Simulation summary

compound; space group; system; functional; remark; result; measured
NdCr4C; Cmmm; -; PBE; -; "a 5.097 angstrom; lattice parameter b 9.336 angstrom; cell length c 6.897 angstrom"; -
half-Heusler ScAuSn; -; -1.5% uniaxial strain along [001]; RPBE; -; cell volume per atom 23.4 Å3/atom; unstrained ScAuSn (F-43m): volume 22.04 Å³/atom (diffraction)
Zn2SSe; P-4m2; +1.5% biaxial strain in the (001) plane, other dimensions held; Stillinger-Weber (force field); -; "strain energy per atom 5.171 meV atom⁻¹; ⟨σ_∥⟩ (tension positive) 2.505 GPa"; -
Sn2ZrTiO6; Pmm2; +3% uniaxial strain along [010], other dimensions held; rev-vdW-DF2; -; calculated direct band gap 1.602 eV; -
wurtzite zinc selenide; -; +2% biaxial strain in the (0001) plane; HSE06@PBE; -; calculated direct band gap 2.008 eV; unstrained ZnSe (wurtzite, P63mc): band gap 2.8 eV (300 K, direct)
InBAsSb; Pmm2; -; PBEsol; -; "density of electronic states g(E) within roughly 0.2 eV on either side of the Fermi level 0.444 states/eV per atom; mean Fermi speed 6.452 10⁵ m/s"; -
KBaTiNbO6; F-43m; -; MACE-MPA-0+D3(BJ) (machine-learned potential); -; cell volume per atom 13.0 Å3/atom; -
MgZnO2; P3m1; -; r²SCAN; -; "volumetric mass density 5.314 g cm⁻³; mean distance to the closest neighbouring atom 2.110 angstrom; a 2.998 angstrom; cell length c 14.65 angstrom"; -
TiSnS3Te; P3m1; -; LAK; doubtful: it includes the strain energy of another functional's geometry; enthalpy of formation -0.79 eV/atom; -
Cu2ReMoO6; R-3; -; MACE-MPA-0 (machine-learned potential); -; "G_Hill 46.67 GPa; polycrystalline Young's modulus (Hill) 128.0 GPa; C11 240.3 GPa; C12 148.8 GPa; C13 132.3 GPa; C33 200.9 GPa"; -
TaNbC2; R-3m; -1.5% uniaxial strain along [1-100]; PET-OMAD-S (machine-learned potential); -; cell volume per atom 10.9 Å3/atom; -
hieratite (potassium hexafluorosilicate); -; -1.6% uniaxial strain along [001]; PBE; -; CBM effective mass 0.57 m_e; -
VNbO4; -; sheet; PBEsol; -; density of electronic states g(E) within roughly 0.2 eV on either side of the Fermi level 0.597 states/eV per atom; -
S; P3121; -; PBE; doubtful: it relaxed to a cell whose proportions differ from the given one's by over 8%; cell volume per atom 28.3 Å3/atom; S (Fddd): volume 25.78 Å³/atom (diffraction)
Fe4Ni; C2/m; -; PBE; -; "minimum distance from Fe to its nearest neighbors 2.463 angstrom; longest Fe bond length in the first coordination shell 2.652 angstrom"; -
Zn2Sn2Se3Te3; Cm; -; PBE+D3(BJ); -; average Sn-site bond length (5 nearest neighbors) 2.855 angstrom; -
diamond-cubic germanium; Fd-3m; -; LDA; -; "density of electronic states g(E) within roughly 0.2 eV on either side of the Fermi level 0.016 states/eV per atom; G_Hill 50.54 GPa; polycrystalline Young's modulus (Hill) 122.8 GPa; C11 121.3 GPa; C12 47.09 GPa; C44 62.15 GPa"; shear modulus 52 GPa (300 K, sqrt(C44(C11-C12)/2) from single-crystal constants), Young's modulus 130 GPa, C11 128.5 GPa, C12 48.23 GPa (single crystal, 298 K), C44 68 GPa (diamond, 300 K)
Fe2HfSi2; Pbcm; -4.5% biaxial strain in the (100) plane, other dimensions held; PBE; doubtful; strain energy per atom 90.87 meV atom⁻¹; -
BeCdHgSe3; P3m1; -; r2SCAN+SOC; -; CBM effective mass 0.08 m_e; -
MgAl2N2F2; F-43m; -; PW91; doubtful: it includes the strain energy of another functional's geometry; enthalpy of formation -1.94 eV/atom; -
NbOsO4; Cmmm; +1% uniaxial strain along [100]; PBEsol; -; density of electronic states g(E) within roughly 0.2 eV on either side of the Fermi level 0.513 states/eV per atom; -
WTeO6; Fm-3m; -; PBEsol; -; enthalpy of formation -1.52 eV/atom; -
SrTi2GeO6; P4/mmm; -; PBE; doubtful; CBM effective mass 0.59 m_e; -
Zr2TaCo3; Cm; -; PET-OMat-S (machine-learned potential); -; lowest optical-branch frequency at the BZ center (negative for an imaginary mode) 42.60 1/cm; -
LiCl; P63mc; at 2 GPa; HSE06@PBE; -; calculated direct band gap 7.419 eV; LiCl (NaCl structure, Fm-3m) at ambient pressure: band gap 9.5 eV (approximate value)
Hf3ZrCN3; Pmm2; -3% biaxial strain in the (001) plane, other dimensions held; LAK; -; density of electronic states g(E) within roughly 0.2 eV on either side of the Fermi level 0.248 states/eV per atom; -
TiNbWN3; Pm; -; r2SCAN+rVV10; doubtful: it includes the strain energy of another functional's geometry; enthalpy of formation -1.28 eV/atom; -
B1 yttrium monosulfide; -; -; RPBE; -; cell volume per atom 21.6 Å3/atom; volume 20.65 Å³/atom (diffraction)
WV3Se2Te6; P3m1; -; rev-vdW-DF2; -; "volumetric mass density 7.342 g cm⁻³; mean distance to the closest neighbouring atom 2.661 angstrom; a 3.508 angstrom; cell length c 26.75 angstrom; average V-site bond length (6 nearest neighbors) 2.638 angstrom"; -
WMoS4; P-6m2; -; rev-vdW-DF2; -; "a 3.169 angstrom; cell length c 12.37 angstrom; volumetric mass density 6.298 g cm⁻³; mean distance to the closest neighbouring atom 2.413 angstrom"; -
gamma-copper(I) iodide; F-43m; -1.5% biaxial strain in the (111) plane; PBEsol; -; "hole effective mass m_h* harmonically averaged over directions 0.390 m_e; strain energy per atom 3.425 meV atom⁻¹; ⟨σ_∥⟩ (tension positive) -1.335 GPa"; unstrained CuI (γ, F-43m): hole mass 1.4 m_e
RbN2; I4/mmm; -1.5% biaxial strain in the (100) plane; PET-OMat-S (machine-learned potential); -; "strain energy per atom 1.247 meV atom⁻¹; ⟨σ_∥⟩ (tension positive) -0.639 GPa"; -